First-principles data

NbHfS4 [P2/m] by PBE+D3(BJ) → formation energy per atom -1.39 eV per atom
ZnMg2CdS3Se [Cm] by r2SCAN → formation energy per atom -1.22 eV per atom
Hf4Ca3SnO12 [Im-3] by SevenNet-l3i5 (machine-learned potential) → formation energy per atom -3.15 eV per atom
SnPbI6 [R3], 2D slab, 1 layer by rev-vdW-DF2 → formation energy per atom -0.66 eV per atom
Al3Ga2As3Sb2 [R3m] by MACE-MPA-0 (machine-learned potential) → formation energy per atom -0.29 eV per atom
CdHgSeTe [P3m1] by LDA → formation energy per atom -0.27 eV per atom
ZrGa3 [I4/mmm] by vdW-DF-cx (remark: doubtful: it includes the strain energy of another functional's geometry) → formation energy per atom -0.53 eV per atom
Li4ZnCd3P4 [P-43m] by PET-OMAD-S+D3(BJ) (machine-learned potential) → formation energy per atom -0.49 eV per atom
TiCo [Pm-3m] by r2SCAN (remark: doubtful: it includes the strain energy of another functional's geometry) → formation energy per atom -0.27 eV per atom [experiment: formation enthalpy -82.6 kJ/mol (298 K, direct synthesis calorimetry)]
MgSiO3 [Imm2] by LDA → formation energy per atom -2.89 eV per atom [experiment: MgSiO3 (α1): formation enthalpy -1548.9 kJ/mol (298 K)]
VSSe [P3m1] by SCAN (remark: doubtful: it includes the strain energy of another functional's geometry) → formation energy per atom -0.85 eV per atom
PtPdSTe [R3m], 2D slab, 1 layer by SevenNet-0 (machine-learned potential) (remark: doubtful: it includes the strain energy of another functional's geometry) → formation energy per atom -0.30 eV per atom
WMoZnCdO8 [P2] by PBEsol → formation energy per atom -1.88 eV per atom
MnP-type palladium monosilicide [Pnma] by LDA (remark: doubtful: it includes the strain energy of another functional's geometry) → formation energy per atom -0.63 eV per atom [experiment: formation enthalpy -54 kJ/mol]
W4Ta2CN5 [Cm] by PBEsol → formation energy per atom -0.61 eV per atom
hafnium(IV) silicate [I41md] by r²SCAN+rVV10 → formation energy per atom -3.21 eV per atom [experiment: HfSiO4 (hafnon (zircon structure), I41/amd): formation enthalpy -2050.6 kJ/mol (298 K, drop solution calorimetry)]